DFT results

1. GeSb$_{2}$S$_{4}$ (No. 160), Se$_{S}$ defect (site 2 of 4), 1/16 substitution: rev-vdW-DF2 substitution energy E$_{sub}$ 0.09 eV
2. ReK$_{2}$I$_{3}$Cl$_{3}$ (No. 42): HSE06 (remark: doubtful: it includes the strain energy of another functional's geometry) energy relative to the composition-weighted average of K$_{2}$ReI$_{6}$ and K$_{2}$ReCl$_{6}$ in their Fm-3m forms 18.26 meV/atom
3. NbTa$_{3}$ (No. 65), (010) surface, 4.7-Å-thick slab: PBEsol D(E) averaged from about 0.2 eV below to about 0.2 eV above E$_{F}$ 1.354 states/eV per atom
4. WSSe, neutral W$_{S}$ defect in a sheet, supercell of 36 atoms: PBE (remark: doubtful) conduction band minimum below the vacuum level 3.98 eV
5. ZnNiMn$_{2}$ (No. 123), (110) surface, 4.1-Å-thick slab: PBEsol magnetic moment 2.11 Bohr magnetons per atom
6. GaInSbP (No. 8): r2SCAN (remark: doubtful: it includes the strain energy of another functional's geometry) E$_{form}$ -0.29 eV per atom
7. palladium ditelluride (No. 205), (001) surface, 6.8-Å-thick slab: PBE VBM depth below vacuum 4.87 eV
8. Ga$_{2}$In$_{6}$Te$_{7}$S (No. 38): PBE a 6.935 angstrom, length of lattice vector b 12.01 angstrom, c-axis lattice parameter 12.06 angstrom, mass density 5.800 g cm⁻³, average nearest-neighbour interatomic distance 2.861 angstrom, average bond length from Ga to its 4 closest atoms 2.686 angstrom
9. CuSn, (10-10) film, slab thickness of about 7 Å: RPBE electron work function 4.05 eV
10. PtCo$_{5}$ (No. 10), (001) surface, 6.1-Å-thick slab: PBEsol computed VBM–CBM gap 0.00 eV
11. calcium chloride (No. 166), sheet, 2 layers thick: HSE06@PBE computed direct band gap 7.307 eV; vs expt.: bulk CaCl2 (Pnnm): band gap 10.5 eV (single crystal, XPS and quantum yield)
12. Cd$_{5}$S$_{2}$SeTe$_{2}$ (No. 160), (11-20) surface, 4.3-Å-thick slab: LAK conduction band minimum below the vacuum level 3.46 eV
13. Ni2Au (C2/m): MACE-MPA-0 (machine-learned potential) E$_{form}$ 0.16 eV per atom
14. NiPdSi$_{4}$ (No. 166): WC D(E) averaged from about 0.4 eV below to about 0.4 eV above E$_{F}$ 0.321 states/eV per atom
15. Ge$_{3}$Si$_{6}$C (No. 8), neutral H$_{i}$ defect, 30 atoms per supercell, pure elements as reference: PBE (remark: doubtful: it includes the strain energy of another functional's geometry) E$_{form}$ -0.04 eV
16. MnCoPb (P63/mmc): PBE computed VBM–CBM gap 0.00 eV
17. Sn$_{2}$CGe (No. 156), (11-20) surface, 7.9-Å-thick slab: SCAN conduction band minimum below the vacuum level 4.19 eV
18. CoWSi (No. 62), (100) surface, 9.0-Å-thick slab: PET-OMat-S (machine-learned potential) γ$_{surf}$ 3.22 J m-2
19. monoclinic Cr5Te8 (C2/m): PBEsol E$_{form}$ -0.14 eV per atom
20. Ga₁₀AlInP₁₀As₂ (P1): SevenNet-l3i5+D3(BJ) (machine-learned potential) mean atomic volume 21.3 Å^3/atom
21. wurtzite germanium carbide (No. 186), neutral H$_{i}$ defect, in the germanium-rich limit, using a cell of 48 atoms: r2SCAN+D3(BJ)-ATM (remark: doubtful: it includes the strain energy of another functional's geometry) E$_{form}$ 2.77 eV
22. HfZr4Se10 (R-3m): PBEsol (remark: doubtful) D(E) averaged from about 0.4 eV below to about 0.4 eV above E$_{F}$ 0.341 states/eV per atom
23. claudetite (As2O3) (P21/c), sheet, 1 layer: PBE+D3(BJ) VBM depth below vacuum 6.06 eV
24. Zn$_{3}$Li (No. 194), neutral Zn$_{Li}$ defect, in the zinc-rich limit, using a cell of 24 atoms: PBEsol (remark: doubtful: it includes the strain energy of another functional's geometry) E$_{form}$ -0.17 eV
25. W$_{2}$MoN$_{3}$ (No. 155): r2SCAN a 4.950 angstrom, c-axis lattice parameter 8.607 angstrom
26. AlCuNCl (No. 156), (11-20) surface, 6.5-Å-thick slab: PBE+D3 VBM depth below vacuum 5.15 eV
27. SnGeSeTe (No. 160): r2SCAN+rVV10 (remark: doubtful: the gap is so narrow that the bands may be inverted) effective mass of electrons 0.19 m₀
28. silica (No. 9): PBEsol a 5.085 angstrom, length of lattice vector b 8.733 angstrom, c-axis lattice parameter 8.384 angstrom, mass density 2.145 g cm⁻³, average nearest-neighbour interatomic distance 1.616 angstrom, β angle of the conventional unit cell 91.53 deg; vs expt.: a = 18.49, b = 4.991 Å (single crystal, single-crystal X-ray diffraction, on the paper's own axes), density 2.27 g/cm³ (low tridymite (monoclinic), 293 K)
29. Ti$_{6}$WTaC$_{8}$ (No. 10): revTPSS (remark: doubtful: it includes the strain energy of another functional's geometry) E$_{form}$ -0.87 eV per atom
30. Mg$_{3}$SeTe$_{2}$ (No. 44), Li$_{Mg}$ defect (next to 1 Se and 3 Te), 1/15 substitution: PBEsol a 4.308 angstrom, length of lattice vector b 13.36 angstrom, c-axis lattice parameter 6.357 angstrom, mean dopant–neighbour distance over the 4 closest atoms 2.670 angstrom, per-atom volume change ΔV/V$_{0}$ -0.984 %
31. Al$_{3}$Ga$_{2}$B$_{3}$N$_{8}$ (No. 6): PET-OMAD-S (machine-learned potential) Debye temperature from elastic constants 914.3 K
32. AlIn$_{3}$N$_{4}$ (No. 156), neutral N$_{i}$ defect, supercell of 32 atoms: PW91 net spin magnetisation per cell 1.062 Bohr magnetons, maximum local spin moment 0.370 Bohr magnetons